DFT results

With BEEF-vdW, we obtain for GeSb4Se7 (P-3m1) an elastic constant C33 of 11.70 GPa, an elastic constant C44 of 5.82 GPa and a Poisson's ratio (Hill average) of 0.219.
Calculations on triclinic C16H22O8 (P-1, No. 2) (at 3 GPa) with rVV10 yield a lowest optical phonon at the zone centre (negative if imaginary) of 71.53 cm⁻¹.
Calculations on tetragonal Ta4Pt5Pd (P4/mmm, No. 123) (+4.5% uniaxial strain along [100]) with HSE06 yield a volume of 16.2 Å³/atom.
Calculations on Ruddlesden-Popper Ba2ZrO4 (I4/mmm, No. 139) with MS1 yield a formation energy of -3.26 eV/atom.
With PBEsol, we obtain for ilmenite NiTiO3 (R-3, No. 148) a volume of 9.8 Å³/atom. In experiments on it, the volume is 10.11 Å³/atom (diffraction).
With PBEsol, we obtain for tetragonal Hg4ZnSeTe4 (I-4m2, No. 119) (-1% biaxial strain in the (001) plane) a volume of 31.9 Å³/atom.
Calculations on trigonal CsGeSbI6 (P-31c, No. 163) with revPBE0 (remark: doubtful: it includes the strain energy of another functional's geometry) yield an energy relative to the P312 order of 0.050 meV/atom.
With evGW0@r²SCAN, we obtain for rhombohedral Sc3IrO6 (R-3, No. 148) a computed band gap of 4.21 eV.
With r²SCAN+SOC, we obtain for trigonal NiPtO4 (P-3m1, No. 164) (-3% uniaxial strain along [0001], other dimensions held) a hole mass (harmonic mean over directions) of 2.489 m_e.
With rSCAN, we obtain for Sc3O (P6322) (+1% biaxial strain in the (0001) plane) a density of states within about 0.2 eV of the Fermi level of 1.262 states/eV per atom.
With LDA, we obtain for rhombohedral MnIr3O8 (R-3m, No. 166) a net magnetic moment of 0.19 μB/atom.
With rigid-ion Morse (force field), we obtain for SrTi3O7 (P21/m) a volume of 12.7 Å³/atom.
With AM05+SOC, we obtain for trigonal PdRu6Sn4 (P3m1, No. 156) (at 9 GPa) a density of states within about 0.4 eV of the Fermi level of 0.947 states/eV per atom and a largest spin moment on one atom of 0.009 μB.
With r²SCAN+D3(BJ), we obtain for tetragonal AgCdPS4 (I-4, No. 82) a hole mass (harmonic mean over directions) of 0.779 m_e.
Calculations on monoclinic TaMo2S3Se3 (Cm, No. 8) with rev-vdW-DF2 yield a density of states within about 0.2 eV of the Fermi level of 0.248 states/eV per atom.
With PBEsol, we obtain for hexagonal LiEuBi (P6_3/mmc, No. 194) (on the lattice of LiBaBi) a spin polarisation near the Fermi level of 99.74 % and a largest spin moment on one atom of 6.666 μB.